Simulation summary

When Na5Sr2Bi3 (space group I4/mmm) is calculated with GGA-PBEsol, the volume is 34 Å^3/atom.
When AgAu2Sn (space group F-43m) is calculated with GGA-PBEsol (remark: doubtful), the N(E) within ~0.2 eV of E_F is 0.266 states/eV per atom.
Experimentally, Li3Sb (P63/mmc) has a = 4.701 Å (α, hexagonal) and a density of 2.98 g/cm³ (α, Na3As type, X-ray density). When alpha-Li3Sb is calculated with GGA-PBE, the lattice parameter a is 4.674 Å, the lattice parameter c is 8.314 Å, the crystallographic density D_x is 3.010 g cm⁻³ and the average distance from each atom to its closest neighbor is 2.699 Å.
When TaSSe (space group P-6m2) is calculated with revTPSS, the N(E) within ~0.2 eV of E_F is 0.780 states/eV per atom.
When Co7Ga6Ge2 (space group Fd-3m) is calculated with GGA-PBE, the lattice parameter a is 11.48 Å.
Experimentally, Sr2IrO4 (I41/acd) has a volume of 13.89 Å³/atom (diffraction). We ran GGA-PBE on Sr2IrO4 (space group I4/mmm) and found that its volume is 14 Å^3/atom.
We ran GGA-PBEsol on SrPBr (space group I4mm) and found that its formation enthalpy is -0.8 eV/atom.
When GeSiCSn (space group P3m1) (uniaxial strain ∥ [0001]: +2.4%) is calculated with DFT-LDA, the theoretical bandgap is 0.0 eV.